Calculated properties

Crystal	Space group	System	Functional	Remark	Calculated band gap [eV]	experiment
Fe$_3$Pt	P6$_3$/mmc, No. 194	(0001) surface, 6.4 Å slab	DFT-PBEsol	-	0.00	-
orthorhombic silicon diarsenide	Pbam, No. 55	-	GW (G0W0@r2SCAN)	-	1.66	-
SrIrRh$_2$In$_4$	C2/m, No. 12	-	DFT-HSE06	-	0.00	-
Zr$_3$VS$_8$	R-3m, No. 166	sheet, 1 monolayer	HSE06+D3(BJ)	doubtful	1.12	-
Ti$_2$MnFe	P4/mmm, No. 123	-	DFT-PBEsol	-	0.00	-
lithium metazirconate	Cmmm, No. 65	(100) surface, 6.3 Å slab	DFT-PBEsol	-	1.68	bulk Li2ZrO3 (C2/c): smallest direct gap = 5.5 eV (powder, UV-vis diffuse reflectance)
Zr$_2$TiO$_6$	P4$_2$/mnm, No. 136	(101) surface, 8.5 Å slab	DFT-HSE06	-	5.52	-
Ir$_5$Rh$_4$	I4/mmm, No. 139	(001) surface, 7.6 Å slab	DFT-HSE06	-	0.00	-
Na$_2$PtS$_2$	Immm, No. 71	(010) surface, 9.9 Å slab	DFT-HSE06	-	0.83	-
NiAs-type niobium(II) sulfide	-	(10-10) surface, 14.1 Å slab	DFT-HSE06	-	0.00	-
PdNi$_4$	C2/m, No. 12	(100) surface, 7.2 Å slab	DFT (LDA)	-	0.00	-
K$_2$LiInAs$_2$	Cmce, No. 64	(110) surface, 9.9 Å slab	DFT-r2SCAN	-	1.06	-